PET-OMAD-S (machine-learned potential) gives AlB2-type MgB<sub>2</sub> a volume of 9.5 Å^3/atom. Experiment gives it a volume of 9.68 Å³/atom (diffraction).